First-principles data

Rh (space group P6$_3$/mmc), +2% equibiaxial strain in (0001) / PET-OMat-S (machine-learned potential) / atomic volume 14 Å³ per atom [experiment: unstrained Rh (Fm-3m): volume 13.75 Å³/atom (diffraction)]
WAlO$_4$ (space group Cmmm), +2% equibiaxial strain in (001) / PBEsol / atomic volume 10 Å³ per atom [experiment: unstrained WAlO4 (C2/m): volume 9.78 Å³/atom (diffraction)]
B11 TiCu, -3% equibiaxial strain in (110) / r2SCAN-L / atomic volume 14 Å³ per atom [experiment: unstrained TiCu (P4/nmm): volume 14.22 Å³/atom (diffraction)]
TiMo$_7$ (space group P4/mmm) / r²SCAN / atomic volume 16 Å³ per atom
BaAl$_2$O$_4$ (space group P6$_3$22) / rigid-ion Morse (force field) / atomic volume 15 Å³ per atom [experiment: volume 14.88 Å³/atom (diffraction)]
Sr$_4$As$_2$ClBr (space group P2/m) / r2SCAN+rVV10+SOC / atomic volume 32 Å³ per atom
Pt$_2$Pd$_2$Hg (space group Immm) / PET-OMat-S (machine-learned potential) / atomic volume 16 Å³ per atom
NbPdGa (space group I4mm) / r2SCAN+SOC / atomic volume 16 Å³ per atom
Ti3AsN (space group P63/mmc) / PET-OMat-S (machine-learned potential) / atomic volume 14 Å³ per atom
Rb$_2$VCl$_3$F (space group Immm) / PBEsol (remark: not the ground state) / atomic volume 24 Å³ per atom
IrPt$_3$ (space group Cmmm) / PBEsol / atomic volume 15 Å³ per atom
PtIn$_2$ (space group I4/mcm) / PBEsol / atomic volume 20 Å³ per atom [experiment: PtIn2 (Fm-3m): volume 21.37 Å³/atom (diffraction)]